DFT results

[r2SCAN] strontium palladium arsenide Sr3Pd2As3 [Cmcm, #63], (110) surface plane, 8.1 Å thin film: average nearest-neighbour interatomic distance = 2.675 Å, extent of the slab's atomic coordinates along the surface normal = 6.381 Å, shortest nearest-neighbor distance = 2.419 Å
[PET-OMAD-S (machine-learned potential)] vanadium nitride V4N3 [I4/mmm, #139], (100) surface plane, 8.1 Å thin film: surface formation energy = 1.32 J m⁻²
[WC] intermetallic LuAu3 [Pmmn, #59]: enthalpy of formation = -0.73 eV atom⁻¹
[r²SCAN+D3(BJ)] iridium gallium oxide IrGa2O6 [Pnnm, #58], (010) surface plane, 10.3 Å thin film: surface formation energy = 1.52 J m⁻²
[mBEEF] Na2CdGeO4 [I-4, #82]: electron effective mass m* = 0.39 m_e
[MACE-MPA-0 (machine-learned potential)] Ta2WVS8 [P3m1], neutral S vacancy (site 1 of 8), 36-atom cell, from the pure elements (remark: doubtful: it includes the strain energy of another functional's geometry): formation enthalpy = 2.43 eV
[r2SCAN] hexagonal Ga2S3, substitutional arsenic on the gallium site (AsGa) (site 1 of 2), site fraction 1/12: lattice parameter a = 6.450 Å, unit-cell edge length c = 18.55 Å, mean dopant–neighbour distance over the 4 closest atoms = 2.452 Å, ΔV/V (per-atom volumes) = 1.210 %
[PBEsol+D3(BJ)] GeC [P2/m, #10], neutral carbon vacancy (VC) (site 2 of 2), 32-atom supercell, Ge-rich conditions (remark: doubtful: it includes the strain energy of another functional's geometry): formation enthalpy = 3.28 eV
[LDA] (100) intermetallic CoNi3 surface [Imm2, #44], 3.7 Å thin film (remark: doubtful): electronic DOS in a window of about ±0.2 eV centered on the Fermi energy = 1.811 states/eV per atom, DOS spin polarization near EF = -77.03 %
[rev-vdW-DF2] Sb2AsS2 [C2/m, #12]: volume = 24.2 Å^3/atom [lab value: volume 24.04 Å³/atom (diffraction)]
[HSE06] gallium arsenide GaAs [Cmc2_1, #36]: computed band-gap energy = 1.34 eV [lab value: GaAs (zincblende, F-43m): band gap 1.42 eV (300 K, spectroscopic ellipsometry)]
[HSE06] calcium palladium silver silicide CaPdAgSi2 [I-4m2, #119], (100) surface plane, 8.4 Å thin film: computed band-gap energy = 0.00 eV
[PBEsol] intermetallic MnAl, (100) slab, ~8 Å thick, indexed on the ordered crystal's axes, outermost Al replaced by In: magnetic moment per atom = 1.10 Bohr magnetons per atom
[r2SCAN] hafnium zirconium nitride Hf5Zr3N2 [C2/c, #15], neutral zirconium vacancy (VZr) (13-fold site), cell size N_atoms = 40: average nearest-neighbor outward relaxation at the defect site = 0.095 Å, maximum host-atom displacement = 0.110 Å
[PBEsol+DMFT] palladium fluoride PdF4, substitutional platinum on the palladium site (PtPd) in a sheet, site fraction 1/4: largest persistent d-electron local moment in the paramagnet = 0.049 Bohr magnetons, largest instantaneous d-electron local moment = 1.063 Bohr magnetons
[PBEsol] Al2PAs [Pmm2, #25], substitutional antimony on the arsenic site (SbAs) (site 3 of 3), site fraction 1/6: computed maximum gap around the Fermi energy = 1.067 eV, computed ε(lowest unoccupied) − ε(highest occupied) = 1.067 eV
[PBEsol] Sc3AsTe [P21/m], (010) surface, 5.9 Å film: work function φ = 3.38 eV
[OFR2] intermetallic Pd4AuSn [C2/m, #12]: computed band-gap energy = 0.00 eV
[r²SCAN+D3(BJ)] lithium hafnium chloride Li2HfCl6 [R-3, #148], isolated sheet, N = 3 layers: ionisation energy = 8.44 eV
[PBEsol] SrGaNbO5 [C2/c]: electron effective mass m* = 0.89 m_e
[HISS] intermetallic YPt2Sn, (10-10) slab, approximately 12 Å thick, with Pd on the outermost Pt sites: computed band-gap energy = 0.00 eV
[HISS] (11-20) intermetallic Au2SnBi surface [P-6m2, #187], 6.7 Å thin film: computed band-gap energy = 0.00 eV
[r²SCAN+SOC] Sr2Cu4GeAs3 [P-4m2, #115]: electronic DOS in a window of about ±0.4 eV centered on the Fermi energy = 0.304 states/eV per atom
[HSE06] cadmium zinc telluride Cd2ZnTe3 [P1, #1], substitutional vanadium on the zinc site (site 2 of 2), site fraction 1/4 (remark: doubtful: it includes the strain energy of another functional's geometry): substitution energy = 0.00 eV
[PBEsol] Cs4Tl2Rh2BrCl11 [Pm], close pair: defect pairing energy (negative when pairing is favourable) = -0.006 eV
[HISS+SOC] AsSe2 [C2/m, #12]: computed band-gap energy = 1.33 eV
[optB88-vdW] V4C3Si [P6_3/mmc, #194] (remark: doubtful: it includes the strain energy of another functional's geometry): enthalpy of formation = -0.56 eV atom⁻¹
[WC] Sc3SiSe2 [Immm, #71] (remark: doubtful: it includes the strain energy of another functional's geometry): enthalpy of formation = -1.43 eV atom⁻¹
[LDA] Ta3Pt [Pm-3n]: enthalpy of formation = -0.43 eV atom⁻¹
[HSE06] sodium gallium iodide Na3GaI4 [I4/mmm, #139], (100) surface plane, 16.0 Å thin film: average nearest-neighbour interatomic distance = 3.196 Å, extent of the slab's atomic coordinates along the surface normal = 13.30 Å, shortest nearest-neighbor distance = 3.151 Å
[vdW-DF2] magnesium zinc oxide MgZnO2 [P-4m2, #115], neutral magnesium-on-zinc antisite defect (MgZn), cell size N_atoms = 32: computed maximum gap around the Fermi energy = 2.085 eV, computed ε(lowest unoccupied) − ε(highest occupied) = 2.085 eV [lab value: Mg0.5Zn0.5O (alloy): band gap 4.5 eV (film, metastable solid solution)]
[HISS] Rb2AgRhCl6, (10-10) film, about 12 Å thick (on the ordered crystal's own axes): CBM depth below vacuum = 2.80 eV